Calculated properties

In the lab, BaS (Fm-3m) shows a formation enthalpy of -443.5 kJ/mol (NaCl type, 298 K). With RPBE, we obtain for rock-salt BaS in Fm-3m a formation energy of -2.1 eV/atom. Calculations on CsGdHgSe3 in Cmcm, #63 with vdW-DF3-opt2 yield a formation energy of -1.3 eV/atom. With r²SCAN0, we obtain for La4FeSb2S10 in Pbcm, #57 a formation energy of -1.8 eV/atom. Experiment gives CdF2 (Fm-3m) a formation enthalpy of -700 kJ/mol, or -2.42 eV/atom (298 K, thermochemical tables). With B3LYP, we obtain for fluorite CdF2 in Fm-3m a formation energy of -2.4 eV/atom. Calculations on CoNb2O6 in Pbcn with HSE06+D3 (remark: D3 may have made this false) yield a formation energy of -2.5 eV/atom. Calculations on bixbyite-type thulium(III) sulfide with BEEF-vdW yield a formation energy of -2.1 eV/atom. Calculations on Y2Mo4O15 in P21/c, #14 with r²SCAN+rVV10 yield a formation energy of -2.6 eV/atom. Calculations on PbFe12O19 in P63/mmc with r²SCAN+D4 yield a formation energy of -1.7 eV/atom. With r²SCAN+D4, we obtain for KBOC (K3B6O10Cl) in R3m, #160 a formation energy of -2.6 eV/atom. As measured, FePd3 (Pm-3m) has a formation enthalpy of -63.99 kJ/mol (high-temperature direct synthesis calorimetry). With MS2, we obtain for L12 FePd3 a formation energy of -0.1 eV/atom. With rVV10, we obtain for Fe4O5 in Cmcm, #63 a formation energy of -1.3 eV/atom. Experiment gives NaBrO3 (P213) a formation enthalpy of -334.1 kJ/mol (298.15 K, National Bureau of Standards evaluation of thermochemical measurements). Calculations on sodium bromate (NaBrO3) in P213, #198 with HSEsol yield a formation energy of -0.6 eV/atom. With PBE0, we obtain for strontium magnesium fluoride (SrMgF4) in P21, #4 a formation energy of -3.9 eV/atom. In experiments on Zn4Si2O7(OH)2·H2O (Imm2), the formation enthalpy is -3865 kJ/mol for Zn4Si2H4O10 (298.15 K, melt solution calorimetry). With vdW-DF2, we obtain for Zn4Si2O7(OH)2·H2O in Imm2, #44 a formation energy of -1.8 eV/atom. In the lab, HgCl (I4/mmm) shows a formation enthalpy of -264.9 kJ/mol for Hg2Cl2 (calomel, tetragonal, 298 K). Calculations on HgCl in I4/mmm with optB88-vdW yield a formation energy of -0.7 eV/atom. Experimentally, TlSe (I4/mcm) has a formation enthalpy of -61 kJ/mol, or -0.316 eV/atom (α, 298.15 K, electrochemical cell). Calculations on tetragonal thallium monoselenide in I4/mcm, #140 with optB86b-vdW yield a formation energy of -0.3 eV/atom. In experiments on H4B2O4 (phase not stated), the formation enthalpy is -335.6 kcal/mol (single crystal, 298 K, reaction calorimetry). Calculations on tetrahydroxydiboron (H4B2O4) in P21/c, #14 with r²SCAN yield a formation energy of -1.4 eV/atom. Experiment gives ZrB2 (P6/mmm) a formation enthalpy of -73.8 kcal/mol (298 K). With BLYP, we obtain for AlB2-type zirconium diboride in P6/mmm, #191 a formation energy of -0.9 eV/atom. With HSE06+D3, we obtain for ScAg2 in I4/mmm, #139 a formation energy of -0.3 eV/atom. With vdW-DF2, we obtain for Pb2V2O5(SeO3)2 in P-1, #2 a formation energy of -1.8 eV/atom. When Ca5(PO4)3F (P63/m) is measured, the formation enthalpy is -13744 kJ/mol for Ca10(PO4)6F2, or -3.3916 eV/atom (apatite, 298.15 K). With r²SCAN, we obtain for Ca5(PO4)3F in P63/m a formation energy of -3.3 eV/atom. With r²SCAN, we obtain for La10OSe14 in I41/acd, #142 a formation energy of -2.5 eV/atom. With r²SCAN, we obtain for KGaSnSe4 in I222, #23 a formation energy of -0.8 eV/atom. With HSEsol, we obtain for niobium tin carbide MAX phase in P63/mmc, #194 a formation energy of -0.6 eV/atom. Experimentally, NiF2 (P42/mnm) has a formation enthalpy of -651.4 kJ/mol (298 K). With GGA-PBEsol, we obtain for rutile nickel fluoride a formation energy of -1.6 eV/atom. As measured, Mn2SiO4 (Pnma) has a formation enthalpy of -1728.1 kJ/mol (olivine, 298.15 K). Calculations on manganese orthosilicate (Mn2SiO4) in Pnma, #62 with vdW-DF-cx yield a formation energy of -2.0 eV/atom. In experiments on CsCl (Pm-3m), the formation enthalpy is -443 kJ/mol (298 K). Calculations on α-cesium chloride in Pm-3m, #221 with r²SCAN0 yield a formation energy of -2.3 eV/atom. With AM05, we obtain for ScCu2 in I4/mmm, #139 a formation energy of -0.2 eV/atom. Calculations on copper iron selenide (CuFeSe2) in P-42m, #111 with r²SCAN yield a formation energy of -0.4 eV/atom. As measured, KIO4 (I41/a) has a formation enthalpy of -0.807 eV/atom (298 K). Calculations on scheelite-type potassium periodate with r²SCAN+D3 yield a formation energy of -0.8 eV/atom. With r²SCAN, we obtain for L12 PdCu3 a formation energy of -0.1 eV/atom. As measured, GaS (P63/mmc) has a formation enthalpy of -50 kcal/mol, or -1.08 eV/atom (298 K). With r²SCAN, we obtain for beta-gallium(II) sulfide in P63/mmc, #194 a formation energy of -0.8 eV/atom.